First-principles data

Compound, Space group, System, Method, Volume [Å³/atom], observed
CuIr, Cmmm, -, PBE, 13.7, -
HfN6Ta3Ti2, Pmm2, -, CHGNet 0.3.0 (machine-learned potential), 10.6, -
La2O7Si2, P2_1/m, +1% (001) biaxial strain, r²SCAN, 15.0, unstrained La2O7Si2 (P-1): volume 13.17 Å³/atom (diffraction)
Sb2Te3, R-3m, -4.5% (0001) biaxial strain, LDA, 30.1, unstrained Sb2Te3 (R-3m): volume 31.24 Å³/atom (diffraction)
Pb7Pt4Sb, R3, -, PET-MAD-S 1.6 (machine-learned potential), 25.5, -
h-BN, -, -1% (0001) biaxial strain, LDA, 8.6, unstrained BN (P63/mmc): volume 9.04 Å³/atom (diffraction)
BeSeTeZn, Pmm2, -, PBE+D3(BJ), 22.3, -
ordered InSb0.5As0.5, Pmm2, -, PBE, 33.0, -